TeO2 in C2 was studied in PET-OMat-S (machine-learned potential), where its volume equals 16.6 Å³/atom. In the lab, TeO2 (P41212) shows a volume of 14.70 Å³/atom (diffraction).
ordered Sn<sub>0.5</sub>Ge<sub>0.5</sub> in Pmma was studied in SOGGA, where its volume equals 28.2 Å³/atom.
SrMgZnGa2 in I-4m2 (at 3 GPa) was studied in r2SCAN, where its volume equals 20.8 Å³/atom.
KSrNb2O6 in P4/mmm was studied in WC, where its volume equals 12.9 Å³/atom.